DFT results

| crystal | symmetry | system | method | result | experiment |
|---|---|---|---|---|---|
| ordered In₀.₅Ga₀.₅P₀.₇₅Sb₀.₂₅ | R3m, rhombohedral | - | vdW-DF-C09 | mean density of states in a window of roughly ±0.2 eV centred on E_F 0.032 states/eV per atom | - |
| half-Heusler HfPdSn | F-43m | +1.2% biaxial strain in the (111) plane | PET-OMat-S (machine-learned potential) | average volume per atom 22 Å³/atom | unstrained HfPdSn (F-43m): volume = 20.83 Å³/atom (diffraction) |